- cubic perovskite CaTiO3: HSE theoretical VBM–CBM gap 3.34 eV; vs experimental value: CaTiO3 (Pnma): band gap = 3.5 eV (approximate value)
- ScInO3 [R32, #155], -1% biaxial strain in the (0001) plane: GGA-PBE atomic volume 12.5 Å³/atom
- Mg2ZrGeO6 [Pmm2, #25]: HSEsol theoretical VBM–CBM gap 3.81 eV
- Na4SSe [P4/mmm], -2% biaxial strain in the (001) plane: r²SCAN+D3(BJ) atomic volume 23.2 Å³/atom
- tetragonal PbTiO3: GGA-PBE theoretical minimum vertical band gap 2.115 eV
- Ti3LaB [Pm-3m]: r²SCAN (remark: doubtful) N(E) within ~0.2 eV of E_F 1.177 states/eV per atom
- InGaAlP3 [Imm2], on the lattice of InGaAlAs3: HSE06@PBE theoretical VBM–CBM gap 1.58 eV
- MoPtNi [Imm2, #44]: r²SCAN (remark: doubtful: it includes the strain energy of another functional's geometry) ΔH_f -0.22 eV atom⁻¹
- LaBi2Pb [P4/mmm, #123]: GGA-PBEsol N(E) within ~0.2 eV of E_F 0.603 states/eV per atom, average electron speed at the Fermi level 6.577 10⁵ m/s
- CoNi3Ge4 [Pm, #6], -3% uniaxial strain along [001]: GGA-PBEsol N(E) within ~0.2 eV of E_F 0.339 states/eV per atom, elastic strain energy 4.753 meV per atom, uniaxial stress (tension positive) -3.819 GPa
- barium monoferrite (BaFe2S4) [I4/m, #87], +1.6% biaxial strain in the (001) plane: GGA-PBE theoretical VBM–CBM gap 0.51 eV
- LaAgZnAs2 [P3m1, #156], +3.6% shear strain between [1-100] and [0001]: MACE-MPA-0 (machine-learned potential) (remark: without LO-TO splitting) highest phonon wavenumber at q = 0 (without LO–TO splitting) 178 cm-1
- FeIr3Sn4 [R3, #146]: GGA-PBEsol (remark: not the ground state) density of states at the Fermi energy 0.618 states/eV per atom, spin polarization near the Fermi level -68.47 %, largest atomic spin magnetic moment 1.667 μ_B
- LiPtF6 [R-3]: PET-OMat-S (machine-learned potential) atomic volume 13.3 Å³/atom
- SrAgSeBr [P4/nmm, #129]: GGA-PBE ΔH_f -1.24 eV atom⁻¹
- Mn2GaB2 [Cmmm, #65]: SevenNet-l3i5 (machine-learned potential) lowest zone-center optical phonon frequency (negative if imaginary) 157.8 cm-1
- WAs2O7 [P2_1/c, #14]: LDA lattice constant a 7.148 Å, unit cell dimension b 7.360 Å, c-axis lattice parameter 10.41 Å, mass density 5.444 g/cm3, average nearest-neighbor distance 1.741 Å, conventional-cell β 97.04 deg
- LiAuRe2O8 [I-4]: GGA-PBEsol ΔH_f -1.40 eV atom⁻¹
- Hf3ZrO8 [C2/c, #15]: GGA-PBE atomic volume 11.4 Å³/atom
- In2GaAlS5O [Cm, #8], -3.6% uniaxial strain along [010]: GGA-PBEsol (remark: doubtful) hole conductivity effective mass (directional harmonic mean) 0.593 m_0
- IrRuNiAl3 [P3m1, #156]: MACE-MPA-0 (machine-learned potential) (remark: without LO-TO splitting) highest phonon wavenumber at q = 0 (without LO–TO splitting) 323 cm-1
- HfTiSSe3 [P3m1, #156], +1.5% uniaxial strain along [11-20], other dimensions held: vdW-DF2 (remark: doubtful) N(E) within ~0.2 eV of E_F 0.124 states/eV per atom
- Pt2Ni2GeSi3 [Pm, #6], -0.8% biaxial strain in the (100) plane: GGA-PBEsol N(E) within ~0.2 eV of E_F 0.330 states/eV per atom, average in-plane stress (tensile positive) -2.230 GPa
- InGaO3 [P6_3/mmc, #194]: GGA-PBEsol atomic volume 11.8 Å³/atom; vs experimental value: volume = 11.42 Å³/atom (diffraction)